First-principles data

compound, symmetry, system, theory, remark, result, observed
2H-tungsten diselenide, -, biaxially strained by -1.5% in the (0001) plane, rev-vdW-DF2, -, wavenumber of the lowest-lying optical phonon at the Brillouin zone centre (negative if imaginary) 14.88 cm⁻¹, -
orthorhombic hafnium orthosilicate (HfSiO4), Cmmm, -, HSE06, -, "calculated direct gap Eg,dir 3.441 eV", -
cubic perovskite BZO, -, relaxed from Pm-3m, GW (G0W0@PBE), -, "calculated direct gap Eg,dir 4.821 eV", "smallest direct gap 4.86 eV (cubic perovskite, UV-visible transmittance)"
InVO4, Cmmm, -, rSCAN, -, volume 11 A^3/atom, InVO4 (Cmcm): volume 13.53 Å³/atom (diffraction)
orthorhombic KRbFe4As4, Cmmm, -, SevenNet-l3i5 (machine-learned potential), without LO-TO splitting, top zone-centre optical mode 276 cm⁻¹, -
rhombohedral lithium bismuthate (LiBiO3), R-3c, biaxially strained by -1% in the (0001) plane, HSE06@PBE, -, "calculated direct gap Eg,dir 1.834 eV", unstrained LiBiO3 (Pccn): band gap 1.63 eV
trigonal W3VS7Se, P3m1, -, PBE+D3(BJ), -, volume 17 A^3/atom, -
MoCo2, Fd-3m, -, PET-OMat-S (machine-learned potential), -, arithmetic mean of the Voigt and Reuss shear moduli 125.0 GPa; Hill-averaged Young's modulus 310.2 GPa; single-crystal elastic constant C11 363.8 GPa; single-crystal elastic constant C12 117.2 GPa; single-crystal elastic constant C44 126.2 GPa; ν (Hill average) 0.241, -
tetragonal Fe3Co2Mn, P4/mmm, biaxially strained by -3% in the (001) plane, PBEsol, -, net magnetization 2.0 μB per atom, -
hexagonal indium(III) antimonide (InSb), P6_3/mmc, -, PBEsol, -, crystal density 7.087 g/cc; nearest-neighbor distance averaged over all atoms 3.030 Å; a-axis lattice constant 4.175 Å; lattice parameter c 7.343 Å; minimum distance from In to any other atom 3.030 Å, "InSb (cubic, F-43m): density 5.775 g/cm³ (300 K)"
tetragonal In3Te2S, I4/mmm, at p = 3 GPa, MACE-MPA-0 (machine-learned potential), -, volume 27 A^3/atom, -
orthorhombic ordered GaAs0.25Sb0.75, Amm2, -, PET-OMAD-S (machine-learned potential), -, volume 27 A^3/atom, -
tetragonal Sr2HfRuO6, I4/m, same cell size and shape as Sr2TiRuO6, PBE, -, mean density of states in a window of roughly ±0.2 eV centred on EF 0.245 states/eV per atom; spin polarization near the Fermi level -95.38 %; highest spin magnetic moment among all atomic sites 1.203 μB, -
LuTaO4, I-4m2, -, PBEsol, -, volume 14 A^3/atom, LuTaO4 (P2/c): volume 11.92 Å³/atom (diffraction)
tetragonal ordered InP0.6As0.4, I-4m2, -, r²SCAN, -, arithmetic mean of the Voigt and Reuss shear moduli 32.00 GPa; Hill-averaged Young's modulus 82.25 GPa; single-crystal elastic constant C11 113.7 GPa; single-crystal elastic constant C12 27.88 GPa; single-crystal elastic constant C13 49.91 GPa, -
rhombohedral Fe2CoPd, R-3m, -, PBEsol, -, "crystal density 9.481 g/cc; nearest-neighbor distance averaged over all atoms 2.494 Å; a-axis lattice constant 2.609 Å; lattice parameter c 24.69 Å; ⟨dNN⟩ (Pd site, 12-fold coordination) 2.628 Å", -
orthorhombic Ni3SSe2, Cmcm, -, r²SCAN, -, mean density of states in a window of roughly ±0.4 eV centred on EF 1.004 states/eV per atom, -
trigonal Mo2Ru3, P-3m1, at p = 10 GPa, PBEsol, -, volume 14 A^3/atom, -
monoclinic Hf2ZrCN2, C2/m, "chemically ordered, C2/m", LDA, doubtful: it includes the strain energy of another functional's geometry, formation energy from the elements -1.8 eV atom⁻¹, -
tetragonal Cu2PbTiO4, I-4m2, at p = 20 GPa, PET-OMat-S (machine-learned potential), -, volume 12 A^3/atom, -
InSc3AlN5, Cm, -, PET-OMAD-S (machine-learned potential), -, volume 11 A^3/atom, -
hexagonal Ca3VCAs2, P-6m2, -, LDA, -, calculated band gap 0.0 eV, -
orthorhombic Cu2MnSn, Ama2, +1.5% uniaxial strain parallel to [100], PET-OMat-S (machine-learned potential), not the ground state, volume 15 A^3/atom, unstrained Cu2MnSn (Fm-3m): volume 14.72 Å³/atom (diffraction)
In2TeSe, Cm, -2.4% biaxial strain in the (001) plane, PBE+D3(BJ), -, a-axis lattice constant 21.16 Å; b-axis lattice constant 4.084 Å; lattice parameter c 9.002 Å; crystal density 5.767 g/cc; nearest-neighbor distance averaged over all atoms 2.709 Å; shortest In–X distance (X in the first shell) 2.651 Å, -
monoclinic In2GaAl2Sb5, Cm, biaxially strained by -1.5% in the (001) plane, HSE06@PBE, -, calculated band gap 1.0 eV, -
Ni2Cu3, R-3m, +2% uniaxial strain along [0001], MACE-MPA-0 (machine-learned potential), -, "ΔE vs. the undeformed cell 3.511 meV per atom; uniaxial stress (+ tensile, − compressive) 4.872 GPa", -
triclinic aluminium tantalate (AlTaO4), P1, "ordered, space group Cm, 62% unlike pairs", PBE, doubtful: it includes the strain energy of another functional's geometry, energy relative to the ordered Cmc21 structure -60.51 meV per atom, -
cubic HfPtSi, F-43m, same cell size and shape as TiPtSi, GW (G0W0@PBE), -, "calculated direct gap Eg,dir 2.823 eV", -
α-titanium, P6_3/mmc, -, EAM (force field), -, wavenumber of the lowest-lying optical phonon at the Brillouin zone centre (negative if imaginary) 118.6 cm⁻¹, -
monoclinic Sn4Ge3, C2/m, at p = 6 GPa, PBE, doubtful, mean density of states in a window of roughly ±0.2 eV centred on EF 0.458 states/eV per atom, -
orthorhombic ordered Mg0.4Zn0.6O, Imm2, biaxially strained by -0.5% in the (010) plane, PBEsol, -, harmonic mean of the directional hole effective masses 1.210 m_e; ΔE vs. the undeformed cell 0.470 meV per atom; mean in-plane stress σ∥ (positive = tensile) -1.094 GPa, -
orthorhombic Ag2CuSn, Pmm2, -, r²SCAN, -, a-axis lattice constant 4.653 Å; b-axis lattice constant 5.947 Å; lattice parameter c 5.007 Å; crystal density 9.541 g/cc; nearest-neighbor distance averaged over all atoms 2.842 Å, -